LDA run on 4H-Ge (0001), 6.7 Å film with H-terminated surfaces finished: ionization energy = 4.2 eV
PBE run on LiNbO3-type O3TiZn (11-20) (space group R3c, #161), film thickness 10.3 Å finished: ionization energy = 6.8 eV
PBE0@PBE run on ordered GeS0.5Se0.5 (space group P21/m, #11), nanosheet, 1 monolayer finished: ionization energy = 5.2 eV; vs measured: GeS0.5Se0.5 (alloy, Pnma): ionisation energy 5.6 eV (XPS)
PBE+D3(BJ) run on SSeW (space group P-3m1, #164), nanosheet, layer count 3 (remark: doubtful) finished: ionization energy = 4.5 eV
PBEsol run on Al2Se3 (space group Cc), (010) surface, 6.7 Å film finished: ionization energy = 5.8 eV
HSE06@PBE run on ordered Sb2Se1.5Te1.5 (space group Cm, #8), nanosheet, layer count 2 (remark: doubtful) finished: ionization energy = 5.2 eV
HSE06 run on wurtzite CdTe (10-10) (space group P63mc, #186), film thickness 4.0 Å finished: ionization energy = 5.8 eV; vs measured: CdTe (F-43m): ionisation energy 5.8 eV
r2SCAN+D3(BJ) run on BiSb3Se6 (space group Cm, #8), nanosheet, layer count 2 finished: ionization energy = 5.5 eV
HSE06@PBE run on InAlO3 (space group R3m), (11-20) surface, 8.1 Å film finished: ionization energy = 7.7 eV
rev-vdW-DF2 run on BN (space group Fmm2, #42), nanosheet, layer count 4 finished: ionization energy = 5.9 eV
PBE+D3(BJ) run on SnO (space group Pmn21), sheet, 1 layer finished: ionization energy = 5.4 eV; vs measured: SnO (P4/nmm): ionisation energy 4.65 eV (film, p-type, measured in air, photoelectron spectroscopy in air)
PBEsol run on 2H-CuO2Sc (11-20) (space group P63/mmc, #194), film thickness 4.8 Å finished: ionization energy = 4.2 eV
HSE06@PBE run on BiSb3Se2Te4 (space group Cm, #8), nanosheet, 1 monolayer finished: ionization energy = 5.1 eV
PBE+D3(BJ) run on GaAl4Sb5 (space group R3m), (11-20) surface, 6.5 Å film finished: ionization energy = 4.9 eV
PBEsol run on F2Sr, slab model of the (110) surface, about 8 Å thick, with barium in place of the outermost strontium finished: ionization energy = 6.2 eV
HSE03 run on BrClHf2N2 (space group R3m, #160), nanosheet, layer count 3 (remark: doubtful) finished: ionization energy = 6.3 eV
LDA run on zinc-blende Si0.5Ge0.5 (110), 9.9 Å film with H-terminated surfaces finished: ionization energy = 4.5 eV
LAK run on ordered Cd0.8Hg0.2S (100) (space group I-4m2, #119), film thickness 8.4 Å finished: ionization energy = 6.2 eV
PBE0@PBE run on CdI2-type HfSe2, nanosheet, 1 monolayer finished: ionization energy = 6.3 eV
r2SCAN run on Ag4GeCS6 (space group Cm), (010) surface, 11.8 Å film finished: ionization energy = 5.7 eV
PBE run on InSb, slab model of the (110) surface, ~12 Å thick finished: ionization energy = 4.5 eV
vdW-DF-C09 run on MoO3-II (space group P21/m, #11), nanosheet, 1 monolayer finished: ionization energy = 8.2 eV; vs measured: MoO3 (Pnma): ionisation energy 9.5 eV
LDA run on wurtzite MgSe (10-10) (space group P63mc, #186), film thickness 14.6 Å finished: ionization energy = 6.4 eV
r2SCAN run on ordered Sn2.5Ge0.5C2 (11-20) (space group R3m, #160), film thickness 7.5 Å finished: ionization energy = 4.7 eV
PW91 run on ferroelectric LiNbO3 (space group R3c), (11-20) surface, 10.4 Å film finished: ionization energy = 6.7 eV
r2SCAN run on MgN2Si (11-20) (space group R3m, #160), film thickness 9.2 Å finished: ionization energy = 4.9 eV
HSE06@PBE run on Li2ClF (space group P4/mmm), (110) surface, 11.9 Å film (remark: doubtful: the cells may differ in a second way, such as a distortion that only some of them made, so their differences needn't come from the stated change) finished: ionization energy = 8.7 eV
PBEsol run on Ge2Sn (10-11) (space group P-3m1, #164), 3.4 Å film with H-terminated surfaces finished: ionization energy = 4.8 eV
PBE run on ordered CrI1.5Br1.5, nanosheet (remark: doubtful) finished: ionization energy = 6.2 eV
PBE+D3(BJ) run on ZrSn3S8 (space group P2/m), sheet, 1 layer finished: ionization energy = 6.6 eV
LDA run on In4SSeTe2 (space group Cm, #8), nanosheet, 1 monolayer (remark: doubtful) finished: ionization energy = 5.3 eV
optB88-vdW run on Hg4ZnTe5 (space group Imm2), (100) surface, 6.7 Å film finished: ionization energy = 5.0 eV